FeBiO3 in Pm-3m / DFT (PBE) / DOS spin polarization near E_F: -50.32 % / maximum local spin moment: 2.945 Bohr magnetons; vs experiment: FeBiO3 (rhombohedrally distorted perovskite, R3c): ordered moment = 4.11 μB (single crystal, for Fe)
Hf3Zr3N4 in C2/m, +3% uniaxial strain along [001], other dimensions held / PET-OMAD-S (machine-learned potential) / E_strain: 13.05 meV/atom / σ_uniaxial (tensile > 0): 9.678 GPa
CoAg in P-6m2 / EAM (force field) / atomic volume: 14.3 Å3/atom
beta-sodium disulfide / DFT (r2SCAN) / computed energy gap: 1.55 eV
Ti2SnO6 in C222, #21 / GW (G₀W₀@PBE) / computed energy gap: 5.54 eV
Ta3CrN4 in C2/m, at 10 GPa / hybrid DFT (HSE06) (remark: doubtful) / maximum local spin moment: 2.283 Bohr magnetons
Ti6SeS5 in P-6m2, +0.75% biaxial strain in the (0001) plane / DFT (PBEsol) / D(E) averaged from about 0.4 eV below to about 0.4 eV above E_F: 0.600 states/eV per atom / E_strain: 1.108 meV/atom / average in-plane normal stress (+ tensile, − compressive): 1.766 GPa
GeSiO4 in Cmmm / PBE+D3 / atomic volume: 8.9 Å3/atom
ordered W0.5Mo0.5Se3 in P4mm, #99 / DFT (PBEsol) / formation energy from the elements: 0.20 eV/atom
Bi4Ti3O12 (bismuth titanate) in I4/mmm, #139, initial structure: Fmmm / DFT (PBE) / atomic volume: 12.9 Å3/atom; vs experiment: Bi4Ti3O12 (Fmmm): volume = 12.97 Å³/atom (diffraction)
Ba2SrSn3O9 in Cmmm, #65 / DFT (PBE) / electron effective mass m*: 0.15 m_e
TiHfSi in P6_3/mmc, #194 / PET-MAD-S 1.6 (machine-learned potential) / bulk modulus: 127 GPa